{"compound": "B2 AuCd", "space_group": "No. 221", "method": "r2SCAN", "V/N [A^3/atom]": 19, "experimental value": "volume = 18.30 Å³/atom (diffraction)"}
{"compound": "hexagonal Zr3Al3C5", "space_group": "No. 194", "system": "uniaxial [1-100] strain of -0.5%", "method": "PBE", "V/N [A^3/atom]": 12}
{"compound": "A-type gadolinia", "system": "uniaxial [1-100] strain of -4.5%", "method": "rigid-ion Morse (force field)", "V/N [A^3/atom]": 15, "experimental value": "unstrained Gd2O3 (Ia-3): volume = 15.70 Å³/atom (diffraction)"}
{"compound": "ScHf2Nb", "space_group": "Pmm2", "system": "-3% biaxial strain in the (001) plane", "method": "SevenNet-0 (machine-learned potential)", "remark": "doubtful: it relaxed to a cell whose proportions differ from the given one's by over 8%", "V/N [A^3/atom]": 21}